Computed values

Formula & Symmetry & Case & Theory & Remark & Result & measured \\
\hline
cesium lithium manganese telluride (CsLiMnTe2) & No. 119 & - & PBEsol+U & not the ground state & highest spin magnetic moment among all atomic sites 4.579 Bohr magnetons & - \\
Ba3NiO4 & R-3c & +1.2% uniaxial strain along [11-20] & DFT (PBEsol) & - & highest spin magnetic moment among all atomic sites 1.233 Bohr magnetons; strain energy 0.834 meV atom⁻¹; uniaxial stress (tension positive) 1.225 GPa & - \\
silver iron iodide (AgFeI4) & No. 82 & - & HSE06 hybrid DFT & not the ground state & highest spin magnetic moment among all atomic sites 3.844 Bohr magnetons & - \\
copper uranium oxide (Cu3UO4) & No. 139 & - & r2SCAN meta-GGA & - & highest spin magnetic moment among all atomic sites 0.923 Bohr magnetons & - \\
M'-type GdTaO4 & - & -1% isotropic strain within the (001) plane & HSE06 hybrid DFT & - & highest spin magnetic moment among all atomic sites 6.940 Bohr magnetons; strain energy 2.191 meV atom⁻¹; average in-plane normal stress (+ tensile, − compressive) -2.799 GPa & - \\
cesium molybdenum chloride (Cs2MoCl5) & No. 123 & - & vdW-DF2 & not the ground state & highest spin magnetic moment among all atomic sites 2.437 Bohr magnetons & - \\
MnO2 & Pnnm & at 4.5 GPa & r2SCAN meta-GGA & - & highest spin magnetic moment among all atomic sites 2.604 Bohr magnetons & MnO2 (rutile, P42/mnm) at ambient pressure: ordered moment = 2.34 μB (for Mn, neutron scattering) \\
barium ruthenium indium oxide (Ba2RuInO6) & No. 225 & under biaxial strain of +1.5% in the (111) plane, other dimensions fixed & B1WC & not the ground state & highest spin magnetic moment among all atomic sites 2.034 Bohr magnetons & - \\
intermetallic TiNiIrSn & No. 119 & - & r²SCAN+rVV10 & - & highest spin magnetic moment among all atomic sites 0.612 Bohr magnetons & - \\
Rb2MnCl4Br2 & No. 139 & in the unit cell of K2MnCl4Br2 & DFT (PBEsol) & - & highest spin magnetic moment among all atomic sites 2.812 Bohr magnetons & - \\
potassium lanthanum iron oxide (KLa2FeO6) & No. 148 & - & PBEsol+SOC & - & highest spin magnetic moment among all atomic sites 2.326 Bohr magnetons; maximum absolute m_orb over all atomic sites 0.007 Bohr magnetons & - \\
MnSiO3 & R-3 & +1.6% biaxial strain in the (0001) plane, other dimensions held & DFT (PBEsol) & - & highest spin magnetic moment among all atomic sites 4.137 Bohr magnetons; strain energy 7.528 meV atom⁻¹; average in-plane normal stress (+ tensile, − compressive) 7.816 GPa & - \\
VPb2Cl6 & C2/m & - & HSE06 hybrid DFT & - & highest spin magnetic moment among all atomic sites 2.670 Bohr magnetons & - \\
Ni2SiO4 spinel & - & -0.8% isotropic strain within the (110) plane & r2SCAN meta-GGA & - & highest spin magnetic moment among all atomic sites 1.681 Bohr magnetons; strain energy 1.461 meV atom⁻¹; average in-plane normal stress (+ tensile, − compressive) -3.177 GPa & unstrained Ni2SiO4 (Pnma): ordered moment = 2.08 μB (for Ni, 2 K, neutron powder diffraction) \\
orthorhombic CuGeO3 & No. 51 & -1% isotropic strain within the (001) plane & r²SCAN+D3(BJ) & not the ground state & highest spin magnetic moment among all atomic sites 0.712 Bohr magnetons; strain energy 1.401 meV atom⁻¹; average in-plane normal stress (+ tensile, − compressive) -1.932 GPa & - \\
Rb2MnI4 & I4/mmm & -2.25% biaxial strain in the (001) plane, other dimensions held & DFT-LDA & - & highest spin magnetic moment among all atomic sites 4.609 Bohr magnetons & - \\